DFT results

BaSr2Lu2O6 (I4/mmm)
functional: WC
directionally averaged hole effective mass (harmonic mean): 1.391 m_0

Cs3AuGe4 (Pmmn)
functional: LDA
m_e*: 1.09 m_0

Al5Ni2Ru3 (P2/m)
functional: PBEsol
mean atomic volume: 12.6 Å³/atom

Al2GeSe (I-42d), ε_biax = -2.4% in the (001) plane
functional: WC
calculated bandgap: 0.94 eV

ZrCu2Tl2Se4 (C2/m)
functional: HSE06
remark: doubtful: it includes the strain energy of another functional's geometry
enthalpy of formation: -0.81 eV per atom

CuAu-ordered InGaP2 (P-4m2), -1.2% biaxial strain in the (001) plane
functional: PBEsol
m_e*: 0.08 m_0
expt.: InGaP2 (alloy, F-43m): electron mass = 0.092 m_e (film, optically detected cyclotron resonance)

lead scandium niobate (C2/m)
functional: LMBJ
directionally averaged hole effective mass (harmonic mean): 0.768 m_0

BiAlCa2O6 (Fm-3m)
functional: SCAN0
calculated bandgap: 3.50 eV

Ni2Ir4GaAl (P4/mmm)
functional: LDA
electronic density of states near the Fermi level (within about 0.2 eV): 1.288 states/eV per atom
maximum local spin moment: 0.000 μB
spin polarization around the Fermi energy: -2.25 %

Mo2GaC (P-6m2)
functional: HSE06
calculated bandgap: 0.00 eV
expt.: Mo2GaC (MAX phase, P63/mmc): band gap = 0 eV (a metal, no gap)

CB4Cl6O (R3m), under 1.5 GPa
functional: r²SCAN+D4
remark: doubtful
directionally averaged hole effective mass (harmonic mean): 5.675 m_0

CaAlF5 (Immm), on the lattice of CaCoF5
functional: r2SCAN
average nearest-neighbor distance ⟨d_NN⟩: 1.889 Å
⟨d⟩ from the Al site to its 6 NNs: 1.848 Å

rutile SnO2 (P42/mnm)
functional: PBEsol
enthalpy of formation: -1.78 eV per atom
expt.: formation enthalpy = -577.63 kJ/mol (tetragonal, 298 K)

Mn23C6 (Fm-3m), under 3 GPa
functional: PBEsol
remark: doubtful
electronic density of states near the Fermi level (within about 0.4 eV): 1.119 states/eV per atom
spin polarization around the Fermi energy: 6.23 %
maximum local spin moment: 1.690 μB

CoZr2N2 (I4/mmm)
functional: MACE-MPA-0 (machine-learned potential)
remark: without LO-TO splitting
highest Γ-point phonon frequency: 509 cm⁻¹

nitrogen (P21), under 3 GPa
functional: PBEsol+D3(BJ)
calculated minimum vertical band gap: 6.625 eV
expt.: N2 (Pa-3): optical gap = 8.5 eV (film, 6 K, VUV absorption)